DFT results

At the r2SCAN+rVV10 level, paraelectric LiNbO3 (R-3c) shows a volume of 10.5 Å³/atom. Experimentally, it has a volume of 10.29 Å³/atom (diffraction).
According to r2SCAN+rVV10, orthorhombic BaMg2O3 (Immm) has a volume of 13.1 Å³/atom.
According to DFT-r2SCAN, rhombohedral Li3Sc5Te8 (R-3m) has a volume of 25.7 Å³/atom.
At the DFT-HSE06 level, triclinic Ba8Ge7SiO24 (P1) shows a volume of 17.1 Å³/atom.